Computed values

formula & symmetry & theory & remark & volume [Å3/atom] & lab value \\
\hline
CaAlBSnO6 & R3 & SevenNet-0 (machine-learned potential) & - & 12.3 & - \\
orthorhombic zinc tin antimonide & Fdd2 & r²SCAN & - & 31.6 & - \\
KLaHf2O6 & I-42m & r2SCAN+D3(BJ) & - & 13.5 & - \\
rhombohedral GeSb$_{2}$Se$_{4}$ & R3m & rev-vdW-DF2 & - & 26.0 & - \\
Li2AlGaO4 & C2221 & GGA-PBEsol & - & 11.0 & - \\
HfTiS2Se2 & Cm & PBE+D3(BJ) & - & 21.2 & - \\
hexagonal lithium phosphide & P6$_{3}$/mmc & GGA-PBEsol & - & 14.6 & volume 14.63 Å³/atom (167 K, diffraction) \\
Ni2AlSb & Pmn21 & optB88-vdW & doubtful: it relaxed to a cell whose proportions differ from the given one's by over 8% & 15.5 & - \\
orthorhombic CO$_{4}$Si & C222$_{1}$ & SevenNet-0+D3(BJ) (machine-learned potential) & - & 10.2 & - \\
monoclinic ordered AlP$_{0.125}$As$_{0.875}$ & Cm & GGA-PBE & - & 23.2 & - \\
cubic ordered Na$_{0.75}$Li$_{0.25}$F & Pm-3m & GGA-PBE & - & 12.2 & - \\
rhombohedral sodium bismuth sulfide & R-3m & PET-OMat-S (machine-learned potential) & - & 24.4 & - \\
monoclinic O$_{5}$TaV & P2$_{1}$/m & PET-OMAD-S (machine-learned potential) & - & 12.8 & O5TaV (Pnma): volume 16.19 Å³/atom (diffraction) \\
Y3In3GaAlN8 & C222 & GGA-PBEsol & - & 12.5 & - \\
rock-salt TaC & Fm-3m & GGA-PBE & - & 11.2 & volume 11.04 Å³/atom (diffraction) \\
TiTaGe2Si2 & C2 & GGA-PBEsol & - & 14.9 & - \\
cubic perovskite lead metastannate & - & GGA-PBEsol & - & 13.5 & PbSnO3 (Fd-3m): volume 15.39 Å³/atom (diffraction) \\
monoclinic sodium hydroxide & - & SevenNet-l3i5 (machine-learned potential) & doubtful & 11.3 & volume 10.98 Å³/atom (diffraction) \\
monoclinic ordered Ta$_{1.5}$Nb$_{1.5}$C$_{2}$N & Pm & GGA-PBE & - & 12.0 & - \\
rhombohedral O$_{8}$Ti$_{3}$Zn$_{2}$ & R-3m & rigid-ion Morse (force field) & - & 11.4 & - \\
tetragonal InN$_{3}$ScY & I4mm & r²SCAN & - & 13.0 & - \\
rhombohedral Sb$_{2}$SnTe$_{4}$ & R-3m & LDA & - & 31.2 & volume 31.94 Å³/atom (diffraction) \\
SnGe3S8 & I-42m & PBE+D3(BJ) & - & 22.9 & - \\
monoclinic ordered Al$_{0.125}$In$_{0.125}$Ga$_{0.75}$P$_{0.25}$As$_{0.75}$ & Cm & LDA & - & 22.2 & - \\
tetragonal In$_{2}$MoO$_{6}$ & P4$_{2}$/mnm & PET-MAD-S 1.6 (machine-learned potential) & - & 12.3 & - \\
alpha-quartz GeO2 & P3221 & SevenNet-0 (machine-learned potential) & - & 14.3 & volume 13.53 Å³/atom (diffraction) \\
trigonal ordered Si$_{0.75}$Ge$_{0.25}$O$_{2}$ & P3m1 & GGA-PBE & - & 18.6 & - \\
rhombohedral ordered AlAs$_{0.375}$P$_{0.125}$Sb$_{0.5}$ & R3m & MACE-MPA-0 (machine-learned potential) & - & 25.9 & - \\
Cd3HgS2Se2 & Cm & PET-OMAD-S+D3(BJ) (machine-learned potential) & - & 25.7 & - \\
Cr3Si-type triniobium aluminide & - & PET-OMAD-S (machine-learned potential) & - & 17.0 & - \\
orthorhombic CoCuSi$_{2}$ & Pmn2$_{1}$ & GGA-PBE & - & 12.6 & - \\
rhombohedral InSbTe$_{3}$ & R3m & PBE+D3(BJ) & - & 30.5 & - \\